Formula & Space group & Theory & Volume [Å³ per atom] & experiment \\
\hline
HgIn4Ge4Si5As6 & Cc & r²SCAN & 24.5 & - \\
trigonal SrBPO$_5$ & P3$_1$21 & r²SCAN & 11.6 & volume 11.75 Å³/atom (diffraction) \\
orthorhombic Sr$_2$YCu$_3$O$_7$ & Pmmm & r²SCAN & 12.4 & - \\
Zr9Au4C6 & I4/mmm & r²SCAN & 15.5 & - \\
Ba7Hf4O15 & I4/mmm & r²SCAN+rVV10 & 16.2 & - \\
monoclinic KNaAl$_2$Te$_2$S$_2$ & C2/c & r²SCAN+rVV10 & 29.1 & - \\
monoclinic Ir$_2$Te$_3$Se$_3$ & P2$_1$ & r²SCAN+rVV10 & 22.8 & - \\
orthorhombic Pd$_5$Be$_4$P & Cmmm & r²SCAN & 12.3 & - \\